Calculated properties

tetragonal ZnAg₂Au in P4/mmm was studied in HISS, where its density of states within about 0.2 eV of the Fermi energy equals 0.278 states/eV per atom and its mean magnitude of the group velocity on the Fermi surface equals 11.63 10⁵ m/s.
Within r2SCAN+rVV10, AuCd2GaO4 in I-42m is found to have a density of states within about 0.2 eV of the Fermi energy of 0.303 states/eV per atom.
tetragonal Rh₂AuTi₃ in P4/mmm was studied in vdW-DF-cx, where its density of states within about 0.2 eV of the Fermi energy equals 1.213 states/eV per atom, its spin polarization near EF equals 0.10 % and its largest local magnetic moment (spin contribution) equals 0.303 μ_B.
Within PBEsol+U, orthorhombic WScO₄ in Cmmm (remark: doubtful: the cells may be in different spin or electronic states, so their differences needn't come from the stated change) is found to have a density of states within about 0.2 eV of the Fermi energy of 0.366 states/eV per atom.
tetragonal Mo₃Ti in P4/mmm was studied in LDA, where its density of states within about 0.2 eV of the Fermi energy equals 0.748 states/eV per atom and its mean magnitude of the group velocity on the Fermi surface equals 5.900 10⁵ m/s.
Within PBEsol, NdRuSi3 in I4mm is found to have a density of states within about 0.2 eV of the Fermi energy of 1.255 states/eV per atom, a spin polarization near EF of 65.42 % and a largest local magnetic moment (spin contribution) of 3.118 μ_B.
Within PBEsol, Ru2AuAl3 in P4/mmm is found to have a density of states within about 0.2 eV of the Fermi energy of 0.233 states/eV per atom, a modulus of rigidity (Hill average) of 99.07 GPa, a Hill-averaged Young's modulus of 253.4 GPa, an elastic stiffness coefficient c11 of 323.7 GPa, an elastic stiffness coefficient c12 of 137.7 GPa and an elastic stiffness coefficient c13 of 116.1 GPa.
Within HSE06, orthorhombic SnV₅ in Cmmm is found to have a density of states within about 0.2 eV of the Fermi energy of 0.532 states/eV per atom.
Experiment gives Ru (P63/mmc) a product of resistivity and mean free path of 5.06 10⁻¹⁶ Ω m² (film, by Fuchs' model, Fuchs-Sondheimer fit of resistivity against thickness). Within r2SCAN, rhombohedral Ru in R3̄m is found to have a density of states within about 0.2 eV of the Fermi energy of 0.837 states/eV per atom, a mean magnitude of the group velocity on the Fermi surface of 5.610 10⁵ m/s, an isotropically averaged Drude plasma energy of 7.682 eV, an ab-plane unscreened plasma frequency of 8.578 eV, an intraband plasma frequency ωp (E ∥ c) of 5.464 eV and a bulk resistivity × MFP, directional mean of 5.489 10⁻¹⁶ Ω m².
monoclinic RhMo in P2₁/m (using the TaRh cell parameters) was studied in r2SCAN, where its density of states within about 0.2 eV of the Fermi energy equals 0.896 states/eV per atom, its mean magnitude of the group velocity on the Fermi surface equals 4.309 10⁵ m/s, its isotropically averaged Drude plasma energy equals 6.049 eV and its bulk resistivity × MFP, directional mean equals 7.248 10⁻¹⁶ Ω m².
tetragonal ZnZrSc₂ in P4/mmm was studied in WC (remark: doubtful: the average over energy may be far from the value at the Fermi level itself, and can even change the other way), where its density of states within about 0.2 eV of the Fermi energy equals 1.012 states/eV per atom.
Within optB88-vdW, Zr3TiP2Te4 in Pm (on the lattice of Zr3TiP2Se4) is found to have a density of states within about 0.2 eV of the Fermi energy of 0.440 states/eV per atom.
Within PBEsol, Sc2AuAl3 in R-3m is found to have a density of states within about 0.2 eV of the Fermi energy of 0.788 states/eV per atom, a modulus of rigidity (Hill average) of 67.54 GPa, a Hill-averaged Young's modulus of 167.2 GPa, an elastic stiffness coefficient c11 of 192.5 GPa, an elastic stiffness coefficient c12 of 53.85 GPa and an elastic stiffness coefficient c13 of 62.94 GPa.
MgAgAl4 in C2/m (+2.4% biaxial strain in the (001) plane) was studied in LDA, where its density of states within about 0.2 eV of the Fermi energy equals 0.369 states/eV per atom.
MnFeInGa in Pmmm (-1% biaxial strain in the (010) plane) was studied in PBEsol, where its density of states within about 0.2 eV of the Fermi energy equals 0.723 states/eV per atom, its mean magnitude of the group velocity on the Fermi surface equals 3.409 10⁵ m/s, its spin polarization near EF equals -49.59 %, its largest local magnetic moment (spin contribution) equals 2.790 μ_B, its E_strain equals 1.936 meV/atom and its mean in-plane stress σ∥ (positive = tensile) equals -2.404 GPa.
cubic CdPtV₆ in Pm3̄ was studied in MS-PBEl (remark: doubtful: the average over energy may be far from the value at the Fermi level itself, and can even change the other way), where its density of states within about 0.2 eV of the Fermi energy equals 1.242 states/eV per atom.
Within LDA, tetragonal Ga₂AgZr in P4/mmm ((001)-plane biaxial strain: +3%, cell clamped out of plane) is found to have a density of states within about 0.2 eV of the Fermi energy of 0.359 states/eV per atom, a mean magnitude of the group velocity on the Fermi surface of 6.270 10⁵ m/s, an E_strain of 23.51 meV/atom and a mean in-plane stress σ∥ (positive = tensile) of 7.177 GPa.
rhombohedral ZrNbCN in R3m (using the VZrCN cell parameters) was studied in HSE06, where its density of states within about 0.2 eV of the Fermi energy equals 0.255 states/eV per atom and its mean magnitude of the group velocity on the Fermi surface equals 8.430 10⁵ m/s.
Within WC, trigonal Zn₂Pt₂YSr in P3̄m1 (remark: doubtful) is found to have a density of states within about 0.2 eV of the Fermi energy of 0.581 states/eV per atom.
Within HSE06, tetragonal PdZr₂Sb₃ in P4̄m2 (under biaxial strain of -1.5% in the (001) plane) is found to have a density of states within about 0.2 eV of the Fermi energy of 0.330 states/eV per atom, an E_strain of 6.229 meV/atom and a mean in-plane stress σ∥ (positive = tensile) of -3.122 GPa.
Ag2CuSbTe4 in I-42m (+2% uniaxial strain along [100], other dimensions held) was studied in r2SCAN+rVV10, where its density of states within about 0.2 eV of the Fermi energy equals 0.363 states/eV per atom, its E_strain equals 2.241 meV/atom and its applied uniaxial stress (σ > 0 for tension) equals 1.154 GPa.
tetragonal AlRuMn in P4/nmm (using the MnFeAl cell parameters) was studied in LDA, where its density of states within about 0.2 eV of the Fermi energy equals 0.883 states/eV per atom.
tetragonal PdAu₅ in P4/mmm was studied in r2SCAN+rVV10, where its density of states within about 0.2 eV of the Fermi energy equals 0.307 states/eV per atom.
hexagonal PdTiGe in P6̄2m was studied in PBEsol, where its density of states within about 0.2 eV of the Fermi energy equals 0.546 states/eV per atom.
tetragonal Pd₂YB₂C in I4/mmm was studied in PBEsol, where its density of states within about 0.2 eV of the Fermi energy equals 0.459 states/eV per atom, its isotropically averaged Drude plasma energy equals 5.057 eV, its ab-plane unscreened plasma frequency equals 4.952 eV, its intraband plasma frequency ωp (E ∥ c) equals 5.261 eV, its bulk resistivity × MFP, directional mean equals 10.37 10⁻¹⁶ Ω m² and its (ρλ)_ab equals 10.71 10⁻¹⁶ Ω m².
Within r2SCAN+rVV10, tetragonal Co₃TaTi₄ in P4/mmm (uniaxial strain ∥ [110]: +0.8%) is found to have a density of states within about 0.2 eV of the Fermi energy of 0.956 states/eV per atom, an E_strain of 0.343 meV/atom and an applied uniaxial stress (σ > 0 for tension) of 1.225 GPa.
Within revTPSS, monoclinic Al₃V₂ in C2/m is found to have a density of states within about 0.2 eV of the Fermi energy of 0.380 states/eV per atom.
Within LDA, monoclinic NiCoPd₂ in C2/m is found to have a density of states within about 0.2 eV of the Fermi energy of 1.280 states/eV per atom, a mean magnitude of the group velocity on the Fermi surface of 2.558 10⁵ m/s, a spin polarization near EF of -72.44 % and a largest local magnetic moment (spin contribution) of 1.915 μ_B.
In4Bi in P-3m1 (+1.6% uniaxial strain along [1-100], other dimensions held) was studied in LDA, where its density of states within about 0.2 eV of the Fermi energy equals 0.417 states/eV per atom, its E_strain equals 1.227 meV/atom and its applied uniaxial stress (σ > 0 for tension) equals 0.929 GPa.
orthorhombic InMn₂C₂ in Cmmm was studied in AM05 (remark: not the ground state), where its density of states within about 0.2 eV of the Fermi energy equals 0.561 states/eV per atom, its spin polarization near EF equals -35.32 % and its largest local magnetic moment (spin contribution) equals 2.858 μ_B.
cubic Cu₄SnIn in F4̄3m was studied in SCAN, where its density of states within about 0.2 eV of the Fermi energy equals 0.226 states/eV per atom.
Lu2PdAg in P4/mmm (+1.5% uniaxial strain along [110], other dimensions held) was studied in r2SCAN (remark: doubtful), where its density of states within about 0.2 eV of the Fermi energy equals 0.538 states/eV per atom and its mean magnitude of the group velocity on the Fermi surface equals 6.973 10⁵ m/s.